First-principles data

When antimonselite (Sb2Se3) (-1% uniaxial strain along [001]) is calculated with HSE06+D3 (remark: without LO-TO splitting), the highest Γ-point phonon frequency is 240 1/cm. As measured, unstrained Sb2Se3 (orthorhombic Pbnm, Pnma) has a highest zone-centre phonon of 213.3 cm⁻¹ (single crystal, Raman spectroscopy).

We ran PET-OMat-S (machine-learned potential) on Li2Ge2AsP [Pm] and found that its ω_max(Γ) of the simulation cell is 340.8 1/cm.